DFT results

[mBEEF] Sn3SeTe5 in P3m1: computed band gap E_g = 0.00 eV
[r2SCAN+rVV10] WOCl3 in C2/m: computed band gap E_g = 0.00 eV
[HSE06] NiSr2O4 in I4/mmm, treated as non-magnetic: computed band gap E_g = 0.00 eV
[HSE06] CaZnGa3 in I-4m2: computed band gap E_g = 0.00 eV
[CAM-B3LYP] C3H9ClGe in P2_1/m: computed band gap E_g = 9.75 eV
[vdW-DF-cx] BiCu2Ba2SbF2 in P4mm: computed band gap E_g = 0.00 eV
[r²SCAN] PtCoO2 in R-3m: computed band gap E_g = 0.00 eV; vs observed: band gap = 0 eV (delafossite 3R, metallic, no gap)
[GW (G0W0 from PBE)] h-BN in P6_3/mmc: computed band gap E_g = 5.09 eV; vs observed: band gap = 6.4 eV (hexagonal, approximate)
[HSE06] Mo3Si5Ge in C2: computed band gap E_g = 0.48 eV
[HISS] Ni3In in Pm-3m: computed band gap E_g = 0.00 eV; vs observed: Ni3In (P63/mmc): band gap = 0 eV (a metal, no gap)
[BEEF-vdW] Ni3Co5Pt2 in P3m1, at 5 GPa: computed band gap E_g = 0.00 eV
[HSE06] orthorhombic perovskite TiCdO3 in Pnma, +1.6% uniaxial deformation along [001]: computed band gap E_g = 3.67 eV; vs observed: unstrained TiCdO3 (Pnma): band gap = 2.8 eV (powder, diffuse reflectance)